{"compound": "B₂O₆ScV", "space_group": "R3̄", "method": "HSE06", "remark": "doubtful", "electron effective mass [electron masses]": 6.42}
{"compound": "HfO2", "space_group": "Pmn21", "system": "+3.38% shear strain between [100] and [010]", "method": "MVS", "electron effective mass [electron masses]": 1.07}
{"compound": "oxygen difluoride (OF₂)", "space_group": "Pnma", "system": "6 GPa", "method": "r²SCAN+D3(BJ)", "remark": "doubtful", "electron effective mass [electron masses]": 1.54}
{"compound": "carbon diselenide (CSe₂)", "space_group": "P4₂/mnm", "method": "HSE06+D3", "electron effective mass [electron masses]": 1.22}
{"compound": "Au₂CaGeS₂Se₂", "space_group": "C2", "system": "(100) biaxial strain, ε = +2.4%", "method": "r²SCAN+D3(BJ)", "electron effective mass [electron masses]": 0.32}
{"compound": "ordered AgCd₀.₅Zn₁.₅GaS₄", "space_group": "P1", "system": "uniaxially strained by +1.5% along [010]", "method": "r2SCAN", "electron effective mass [electron masses]": 0.18}
{"compound": "Br₄CsInK₂", "space_group": "I4/mmm", "system": "4 GPa", "method": "r2SCAN", "electron effective mass [electron masses]": 0.40}
{"compound": "C₂N₂S₃", "space_group": "Pnma", "system": "2 GPa", "method": "r²SCAN+D3(BJ)", "electron effective mass [electron masses]": 0.73}
{"compound": "zinc oxide (ZnO)", "space_group": "P3m1", "method": "rMS-RPBEl", "electron effective mass [electron masses]": 0.14, "experimental value": "ZnO (P63mc): electron mass 0.24 mₑ"}
{"compound": "chlorine (Cl)", "space_group": "C2/m", "method": "r²SCAN-L", "electron effective mass [electron masses]": 0.87}
{"compound": "CS₁₄", "space_group": "R3̄m", "system": "0.5 GPa", "method": "HSE06+D3", "electron effective mass [electron masses]": 0.60}
{"compound": "RbHg2ScTe4", "space_group": "I222", "method": "GLLB-SC", "electron effective mass [electron masses]": 0.57}